Calculated properties

[PBE] K3MnPb4 (Pmmn): lattice constant a = 7.116 Å, lattice constant b = 13.26 Å, lattice constant c = 6.722 Å
[PBE+U] Cs₂Li₃VO₄ (Ibam, #72): magnetic moment = 0.20 μB per atom
[SevenNet-0 (machine-learned potential)] PbO, 2D slab, +2% biaxial strain in its plane: energy relative to the unstrained cell = 5.330 meV/atom, mean in-plane stress, positive in tension = 0.986 N/m
[SevenNet-0 (machine-learned potential)] Pd₂Ni₂SiGe₃ (Pm, #6): formation energy = -0.43 eV per atom
[PBEsol] Sr₂HfTiO₆ (Fm3̄m, #225), +1% biaxial strain in the (001) plane: density = 6.375 g/cm³, mean distance to the nearest neighbour = 2.138 Å, shortest distance from Sr to its first shell of neighbours = 2.834 Å, longest distance from Sr to its first shell of neighbours = 2.855 Å, strain normal to the (001) plane = -0.501 %
[PBE+U] CsGdGeS₄ (P2₁2₁2₁, #19): magnetic moment = 1.00 μB per atom
[MACE-MPA-0 (machine-learned potential)] SiGe (Pm, #6), -2% uniaxial strain along [001]: volume = 21.5 Å³ per atom
[MACE-MPA-0 (machine-learned potential)] YFe₃AlSi (P6₃/mmc, #194) (remark: without LO-TO splitting): highest zone-center phonon = 391 cm⁻¹
[PBEsol] Ag₃Cu₄Al₃ (P3m1, #156), +3% biaxial strain in the (0001) plane: density of states within about 0.2 eV of the Fermi level = 0.260 states/eV per atom, mean in-plane stress, positive in tension = 4.495 GPa
[GFN1-xTB (tight binding)] MoSe₂, 2D slab, -3% biaxial strain in its plane: lowest optical phonon at the zone centre (negative if imaginary) = 145.1 cm⁻¹
[PBE+D3(BJ)] MgZnCl₄ (C2/m, #12), +0.8% biaxial strain in the (100) plane (remark: doubtful): hole mass (harmonic mean over directions) = 1.377 m_e
[PET-OMat-S (machine-learned potential)] SnGe₂SiO₈ (Imm2, #44), at 4 GPa: volume = 9.8 Å³ per atom
[r2SCAN] InBr (Cmcm, #63), at 1.5 GPa: volume = 30.3 Å³ per atom; vs experiment: InBr (Cmcm) at ambient pressure: volume = 32.67 Å³/atom (diffraction)
[PBE] Sc₂In (P6₃/mmc, #194), +1% biaxial strain in the (11-20) plane, other dimensions held: density of states within about 0.2 eV of the Fermi level = 1.369 states/eV per atom, energy relative to the unstrained cell = 2.343 meV/atom, mean in-plane stress, positive in tension = 1.438 GPa
[PET-OMat-S+D3(BJ) (machine-learned potential)] YSc₂N₃ (P3̄m1, #164), -2% uniaxial strain along [0001]: energy relative to the unstrained cell = 5.489 meV/atom, uniaxial stress, positive in tension = -7.052 GPa
[PET-OMat-S (machine-learned potential)] hcp Zn, +2% uniaxial strain along [0001]: lowest optical phonon at the zone centre (negative if imaginary) = 61.07 cm⁻¹